Compound & Space group & Method & Remark & Result & lab value \\
\hline
rock salt BaTe & Fm-3m, cubic & BLYP & - & cell parameter a 7.203 Å & a = 7 Å (cF8) \\
WOCl4 & I4 & r2SCAN+rVV10 & - & cell parameter a 8.429 Å; c lattice constant 3.901 Å & a = 8.48, c = 3.99 Å \\
cryolite (Na3AlF6) & - & AM05 & - & cell parameter a 5.463 Å; b-axis lattice constant 5.663 Å; c lattice constant 9.572 Å; angle β between lattice vectors a and c 124.72 degrees & a = 5.392, b = 5.601, c = 7.756 Å (monoclinic alpha phase, powder, 5 K, P21/n setting, neutron diffraction, on the paper's own axes) \\
Ba3Tb2P4S16 & Pbcn & DFT-PBEsol & - & cell parameter a 18.923 Å; b-axis lattice constant 10.204 Å; c lattice constant 12.530 Å & a = 19.113, b = 10.261, c = 12.616 Å (293 K, diffraction, on the paper's own axes) \\
Re3B & Cmcm & DFT (LDA) & - & cell parameter a 2.865 Å; b-axis lattice constant 9.284 Å; c lattice constant 7.234 Å & a = 2.89, b = 9.313, c = 7.258 Å (diffraction, on the paper's own axes) \\
indium selenide In4Se3 & Pnnm, orthorhombic & optB86b-vdW & - & cell parameter a 12.381 Å; b-axis lattice constant 15.251 Å; c lattice constant 4.143 Å & a = 12.308 Å (single crystal, single-crystal X-ray diffraction, on the paper's own axes) \\
Tl2S & R3 & DFT-HSE06 & it relaxed far from the starting structure & cell parameter a 12.440 Å; c lattice constant 20.648 Å & a = 12.2, c = 18.17 Å (distorted anti-CdI2 type) \\
dreyerite (BiVO4) & - & LAK & - & cell parameter a 7.362 Å; c lattice constant 6.522 Å & a = 7.303 Å (dreyerite, zircon type, single crystal, X-ray diffraction) \\
D019 Mn3Ge & - & DFT-PBE & - & cell parameter a 5.155 Å; c lattice constant 4.219 Å & a = 5.347 Å (D0_19, composition Mn3.4Ge) \\
calcium fluoride CaF2 & Fm-3m, cubic & rVV10 & - & cell parameter a 5.470 Å & a = 5.45 Å \\
orthorhombic SrZrO3 & Pnma, orthorhombic & DFT (LDA) & - & cell parameter a 5.767 Å; b-axis lattice constant 8.086 Å; c lattice constant 5.705 Å & a = 5.817, b = 8.205, c = 5.796 Å (quoted experiment, on the paper's own axes) \\
karrooite (MgTi2O5) & Cmcm, orthorhombic & BLYP & - & cell parameter a 3.766 Å; b-axis lattice constant 9.889 Å; c lattice constant 10.226 Å & a = 3.745, b = 9.728, c = 9.99 Å (diffraction, on the paper's own axes) \\